Task: estimate the r2SCAN with spin–orbit coupling result for CaIn2As2 in P63/mmc.
Answer: band gap E_g including spin-orbit coupling (r2SCAN) 0.39 eV

Q: What does r2SCAN with spin–orbit coupling give for RbPbCuS2 in P2/c?
A: The band gap E_g including spin-orbit coupling (r2SCAN) is 0.93 eV.

Task: estimate the r2SCAN with spin–orbit coupling result for C16H13NO7Zn in P-1.
Answer: band gap E_g including spin-orbit coupling (r2SCAN) 2.88 eV

Task: estimate the r2SCAN with spin–orbit coupling result for CsNa2TlI4 in P2/m.
Answer: band gap E_g including spin-orbit coupling (r2SCAN) 3.05 eV

Q: What does r2SCAN with spin–orbit coupling give for AuIrSe4 in P2/m?
A: The band gap E_g including spin-orbit coupling (r2SCAN) is 0.31 eV.

Q: What does r2SCAN with spin–orbit coupling give for C6H20N2O8P2 in P21/c?
A: The band gap E_g including spin-orbit coupling (r2SCAN) is 6.63 eV.

Q: What does r2SCAN with spin–orbit coupling give for sulvanite Cu3NbSe4 in P-43m?
A: The band gap E_g including spin-orbit coupling (r2SCAN) is 1.52 eV.
As measured, it has an optical gap of 2.17 eV (from a Tauc plot for direct transitions, at an unstated temperature, by diffuse reflectance, on a powder).

Task: estimate the r2SCAN with spin–orbit coupling result for YAu3F12 in R-3c.
Answer: band gap E_g including spin-orbit coupling (r2SCAN) 2.50 eV

Q: What does r2SCAN with spin–orbit coupling give for AgCd2AlSe4 in I-42m?
A: The band gap E_g including spin-orbit coupling (r2SCAN) is 1.28 eV.

Task: estimate the r2SCAN with spin–orbit coupling result for C15H12O4 in P21.
Answer: band gap E_g including spin-orbit coupling (r2SCAN) 1.95 eV

Task: estimate the r2SCAN with spin–orbit coupling result for C5H5N3O4 in P21/c.
Answer: band gap E_g including spin-orbit coupling (r2SCAN) 3.08 eV

Task: estimate the r2SCAN with spin–orbit coupling result for Ca4GeBr4 in C2/m.
Answer: band gap E_g including spin-orbit coupling (r2SCAN) 0.65 eV

Task: estimate the r2SCAN with spin–orbit coupling result for C11H12F3NO2 in P21.
Answer: band gap E_g including spin-orbit coupling (r2SCAN) 4.33 eV

Q: What does r2SCAN with spin–orbit coupling give for Rb3Mg2PaSe6 in C2/m?
A: The band gap E_g including spin-orbit coupling (r2SCAN) is 1.73 eV.

Task: estimate the r2SCAN with spin–orbit coupling result for La3BiO4Br4 in Pmm2.
Answer: band gap E_g including spin-orbit coupling (r2SCAN) 3.22 eV

Task: estimate the r2SCAN with spin–orbit coupling result for Rb2CdAsH in P21/m.
Answer: band gap E_g including spin-orbit coupling (r2SCAN) 1.75 eV

Task: estimate the r2SCAN with spin–orbit coupling result for Cs2SBr4 in I4/mmm.
Answer: band gap E_g including spin-orbit coupling (r2SCAN) 2.11 eV

Q: What does r2SCAN with spin–orbit coupling give for YAlCO in R-3m?
A: The band gap E_g including spin-orbit coupling (r2SCAN) is 0.82 eV.

Task: estimate the r2SCAN with spin–orbit coupling result for Cs2MoO2S2 in P21/c.
Answer: band gap E_g including spin-orbit coupling (r2SCAN) 2.70 eV

Task: estimate the r2SCAN with spin–orbit coupling result for LiAgAl2Se4 in I-4.
Answer: band gap E_g including spin-orbit coupling (r2SCAN) 2.60 eV

Q: What does r2SCAN with spin–orbit coupling give for Ca3PbH2 in Cmcm?
A: The band gap E_g including spin-orbit coupling (r2SCAN) is 0.15 eV.

Task: estimate the r2SCAN with spin–orbit coupling result for Cu2Al2Se3S in C2.
Answer: band gap E_g including spin-orbit coupling (r2SCAN) 1.66 eV

Task: estimate the r2SCAN with spin–orbit coupling result for Ba2GaAsTe5 in Cmc21.
Answer: band gap E_g including spin-orbit coupling (r2SCAN) 0.87 eV

Task: estimate the r2SCAN with spin–orbit coupling result for Al4GeS4 in Pa-3.
Answer: band gap E_g including spin-orbit coupling (r2SCAN) 3.14 eV